DFT results

DFT-r2SCAN gives ScTe (Fm-3m) a DOS within ~0.4 eV of E$_{F}$ of 0.811 states/eV per atom.

DFT-PBEsol gives Co$_\text{Mn}$ in tetragonal manganese mononitride (1/16 substitution) a DOS within ~0.4 eV of E$_{F}$ of 0.546 states/eV per atom, a spin polarization ratio near the Fermi energy of 3.02 %, a net spin magnetization integrated over the cell of 2.348 μ_B and a maximum spin magnetic moment on a single atom of 2.734 μ_B.

DFT-r2SCAN gives a neutral Ba-on-Ca antisite in Ba3CaMg (Cmcm) (30-atom cell, from the pure elements) a defect formation energy of 0.08 eV.

r2SCAN+D3(BJ)-ATM predicts that neutral V$_\text{H}$ (site 4 of 4) in triclinic AgCN$_{4}$H$_{4}$ (P$\bar{1}$) (40-atom supercell, referenced to the pure elements) has a defect formation energy of 1.89 eV.

MACE-MPA-0 (machine-learned potential) predicts that tetragonal HfTiGe (I4/mmm) has an elastic stiffness constant C$_{44}$ of 83.90 GPa and a Poisson's ratio (Voigt–Reuss–Hill average) of 0.286.

DFT-PBEsol predicts that a neutral Ga vacancy (site 7 of 7) in Ga7AlAs7Sb (R3m) (48-atom cell) has a calculated energy separation between the highest filled and lowest empty states of 0.000 eV.

DFT-r2SCAN predicts that tetragonal CaPd$_{4}$In$_{2}$ (I4/mcm) has a lattice parameter along the a axis of 7.999 Å, a c lattice constant of 8.603 Å, a theoretical density of 8.392 g/cm³, a mean nearest-neighbour distance of 2.752 Å and a smallest interatomic separation of 2.686 Å.

DFT-r2SCAN predicts that a (100)-oriented film of SrIrNiSb$_{2}$ (~11 Å thick, indexed on the ordered crystal's axes, outermost Ir replaced by Rh) has a DOS within ~0.2 eV of E$_{F}$ of 0.621 states/eV per atom.

r2SCAN+SOC gives the (010) facet of orthorhombic CrPdAs (Pnma) (3.8 Å thick film) a DOS within ~0.2 eV of E$_{F}$ of 0.553 states/eV per atom, a maximum spin magnetic moment on a single atom of 3.780 μ_B and a max. abs. orbital moment on a single atom of 0.013 μ_B.

DFT-r2SCAN predicts that the (110) facet of m-hafnium dioxide (3.6 Å thick film) has a surface energy per unit area of 1.31 J/m².

DFT-HSE06 predicts that the (001) facet of monoclinic Pd$_{4}$Au$_{3}$In$_{2}$ (C2/m) (8.3 Å thick film) has a calculated band gap E$_{g}$ of 0.00 eV.

As measured, undoped AgAlS2 (I-42d) has a band gap of 3.13 eV (single crystal, room-temperature gap). DD-RSH-CAM predicts that vanadium substituting for Al in chalcopyrite silver aluminum disulfide (1/8 substitution) has a calculated widest DOS gap near the Fermi level E$_{F}$ of 3.722 eV, a calculated energy separation between the highest filled and lowest empty states of 3.722 eV, a net spin magnetization integrated over the cell of 2 μ_B and a maximum spin magnetic moment on a single atom of 1.836 μ_B.

DFT-PBEsol gives orthorhombic ordered Ir$_{4}$CuAl$_{2.5}$Ga$_{0.5}$ (Amm2) an average volume per atom of 13.2 Å³/atom.

DFT-PBEsol predicts that monoclinic MgGe$_{2}$O$_{3}$ (C2/m) has an average volume per atom of 14.4 Å³/atom.

DFT (LDA) gives a (110)-oriented film of cadmium(II) oxide (~11 Å thick, outermost Cd replaced by Hg) a work function Φ of 5.63 eV.

BEEF-vdW gives a neutral Rb monovacancy (5-fold site) in RbSO2H (C2/m) (simulation box of 40 atoms) a net spin magnetization integrated over the cell of 0.986 μ_B and a maximum spin magnetic moment on a single atom of 0.446 μ_B.

Experimentally, GaSe (monolayer, P-6m2) has a band gap of 3.5 eV (monolayer, film, scanning tunnelling spectroscopy). HSE06+D3 predicts that a sheet of γ′-GaSe (R-3m) (3 layers) has a calculated band gap E$_{g}$ of 2.17 eV.

DFT (LDA) gives the (110) facet of tetragonal Ru$_{4}$Rh$_{5}$ (I4/mmm) (11.3 Å thick film) (remark: doubtful: it includes the strain energy of another functional's geometry) a surface energy per unit area of 3.73 J/m².

DFT-r2SCAN predicts that orthorhombic CsHg$_{2}$TlSe$_{4}$ (I222) has a strong optical absorption onset E$_{onset}$ at 10 μm⁻¹ of 2.222 eV, a refractive index at 193 nm of 1.622 and an extinction coefficient at 193 nm of 1.306.

DFT-HSE06 predicts that neutral H$_\text{i}$ in monoclinic Pd$_{8}$AgZn$_{2}$ (C2/m) (33-site supercell) has a DOS within ~0.4 eV of E$_{F}$ of 0.411 states/eV per atom.

DFT-PBEsol predicts that the (11$\bar{2}$0) facet of hexagonal Zr$_{2}$TiNbN$_{4}$ (P$\bar{6}$m2) (6.1 Å thick film) has a surface energy per unit area of 2.68 J/m².

DFT-HSE06 predicts that the (100) facet of tetragonal CsGdTe$_{4}$ (P4/nbm) (13.5 Å thick film) has a conduction band minimum below the vacuum level of 3.32 eV.

DFT-PBEsol predicts that Te$_\text{P}$ in a sheet of LiAlP$_{2}$S$_{6}$ (1/8 substitution) (remark: doubtful) has an energy of substitution of 3.03 eV.

HSE12s gives an ultrathin sheet of zirconium tungstate a calculated widest DOS gap near the Fermi level E$_{F}$ of 5.527 eV and a calculated energy separation between the highest filled and lowest empty states of 5.527 eV.